DFT results

ordered Mg0.5Hg0.5S in R3m was studied in PBE+D3, where its bulk modulus equals 59 GPa.
GaAl2AsSb2 in P3m1 (+2% biaxial strain in the (11-20) plane) was studied in PET-MAD-S 1.6 (machine-learned potential), where its strain energy per atom equals 7.524 meV/atom and its mean in-plane stress (negative in compression) equals 2.209 GPa.
ordered In0.5Ga0.5N in Cm was studied in GGA-PBEsol, where its lowest zone-center optical phonon frequency (negative if imaginary) equals 87.53 cm⁻¹.
cinnabar-phase HgSe was studied in GGA-PBEsol (remark: doubtful), where its mean density of states in a window of roughly ±0.2 eV centred on EF equals 0.434 states/eV per atom.
Within PET-OMAD-S (machine-learned potential), KHgSb in P63mc is found to have an E_form of -0.29 eV/atom.
GaN in P-6m2 was studied in vdW-DF2 (remark: doubtful: it relaxed to a cell whose proportions differ from the given one's by over 8%), where its volume equals 16.5 Å^3/atom. As measured, GaN (P63mc) has a volume of 11.52 Å³/atom (diffraction).
Fe2SbTe in P-6m2 was studied in GGA-PBEsol, where its lowest zone-center optical phonon frequency (negative if imaginary) equals 148.9 cm⁻¹.
Within PBE0@PBE, GeSi7 in Pm (+1.5% shear strain between [010] and [100]) is found to have a computed smallest direct gap of 1.574 eV.
MgZnO2 in P3m1 (P3m1 order with 33% unlike pairs) was studied in GGA-PBEsol, where its E − E(P3m1 order, 17% unlike pairs) equals -2.442 meV/atom.
CdCuO2 in R3m (+0.5% uniaxial strain along [0001]) was studied in GGA-PBE (remark: doubtful), where its longitudinal stress in uniaxial tension (+) or compression (−) equals 0.307 GPa.
NbW2Si6 in C222 (+1% uniaxial strain along [100]) was studied in GGA-PBEsol, where its volume equals 13.7 Å^3/atom.
ordered Mg0.25Zn0.75O in Cm (+1.8% shear strain between [010] and [100]) was studied in PET-MAD-S 1.6 (machine-learned potential), where its strain energy per atom equals 0.485 meV/atom and its τ equals 0.734 GPa.
HfNbSe4 in P2/m (at 4 GPa) was studied in PBE+D3(BJ), where its mean density of states in a window of roughly ±0.2 eV centred on EF equals 0.419 states/eV per atom.
Within PET-OMat-S (machine-learned potential), HfVN2F2 in Pm is found to have a volume of 12.3 Å^3/atom.
Fe2Ge3 in P-4c2 was studied in MACE-MPA-0 (machine-learned potential), where its E_form equals -0.09 eV/atom.
A sheet of In4Te2SeS (-1.5% uniaxial strain along a shortest lattice vector) was studied in r2SCAN+rVV10 (remark: doubtful), where its ionization potential equals 5.47 eV.
Within DFT-LDA, BiRuFe2O6 in R3 is found to have a mean density of states in a window of roughly ±0.2 eV centred on EF of 0.573 states/eV per atom, a spin polarisation near the Fermi level of -65.55 % and a max. atomic spin moment ms of 3.400 μ_B.
W4S3Se5 in P3m1 (P3m1 order with 15% unlike pairs) was studied in HSEsol (remark: doubtful: it includes the strain energy of another functional's geometry), where its E − E(P3m1 order, 30% unlike pairs) equals 1.564 meV/atom.
Within DFT-LDA, SnO2 in P3121 (+1% biaxial strain in the (10-10) plane, other dimensions held) is found to have a conduction-band effective mass of 0.24 m₀. In the lab, unstrained SnO2 (P42/mnm) shows an electron mass of 0.3 m_e (density-of-states).
ScBiMn2O6 in R3 was studied in GGA-PBEsol, where its max. atomic spin moment ms equals 4.622 μ_B.
CuPdNiZn in F-43m was studied in PW91, where its volume equals 12.9 Å^3/atom.
A free-standing 2D crystal of C (-2% uniaxial strain in its plane, at right angles to a shortest lattice vector) was studied in GGA-PBE, where its vacuum work function equals 4.33 eV.
Ru2PdNi2Si10 in R3m was studied in r²SCAN, where its density equals 5.469 g/cm3, its average nearest-neighbor distance ⟨dNN⟩ equals 2.368 Å, its a equals 3.888 Å, its c-axis lattice parameter equals 49.19 Å and its average Pd-site bond length (8 nearest neighbors) equals 2.478 Å.
Within GGA-PBEsol, gamma-HMnO2 in P21/c (remark: not the ground state) is found to have an a of 5.252 Å, a unit-cell parameter b of 5.125 Å, a c-axis lattice parameter of 5.258 Å, a density of 4.476 g/cm3, an average nearest-neighbor distance ⟨dNN⟩ of 1.377 Å and a conventional unit-cell parameter β of 112.8 deg. Experiment gives HMnO2 (P21/c) a = 5.3, b = 5.278, c = 5.307 Å (on the paper's own axes) and a density of 4.33 g/cm³ (manganite, single crystal).
Within PET-OMAD-S (machine-learned potential), α′-Ag3In in Pm-3m (+0.8% biaxial strain in the (111) plane) is found to have a strain energy per atom of 0.909 meV/atom and a mean in-plane stress (negative in compression) of 1.036 GPa.
A free-standing 2D crystal of GeSb2Te4 was studied in MS2 (remark: doubtful), where its CBM depth below vacuum equals 4.23 eV.
Within PBE+U, Cs3CrGe2O7 in C2/c is found to have a max. atomic spin moment ms of 2.910 μ_B.
Within r²SCAN, Mn3Al in I4/mmm (-1% biaxial strain in the (001) plane) is found to have a mean density of states in a window of roughly ±0.2 eV centred on EF of 0.566 states/eV per atom, an average Fermi velocity of 3.007 10⁵ m/s, a spin polarisation near the Fermi level of -71.07 %, a max. atomic spin moment ms of 3.628 μ_B, a strain energy per atom of 1.504 meV/atom and a mean in-plane stress (negative in compression) of -1.720 GPa.
Cu4GeSiO8 in I-4 was studied in MACE-MPA-0 (machine-learned potential), where its lowest zone-center optical phonon frequency (negative if imaginary) equals 75.89 cm⁻¹.
cubic HfO2 (at 6 GPa) was studied in WC, where its computed band gap equals 4.01 eV. Experiment gives HfO2 (phase not stated) at ambient pressure a band gap of 5.8 eV.
Ge2Si5C5 in P3m1 (at 2 GPa) was studied in r2SCAN+rVV10, where its computed band gap equals 0.00 eV.
Within WC, Heusler TaRu2Al in Fm-3m is found to have a mean density of states in a window of roughly ±0.2 eV centred on EF of 0.033 states/eV per atom.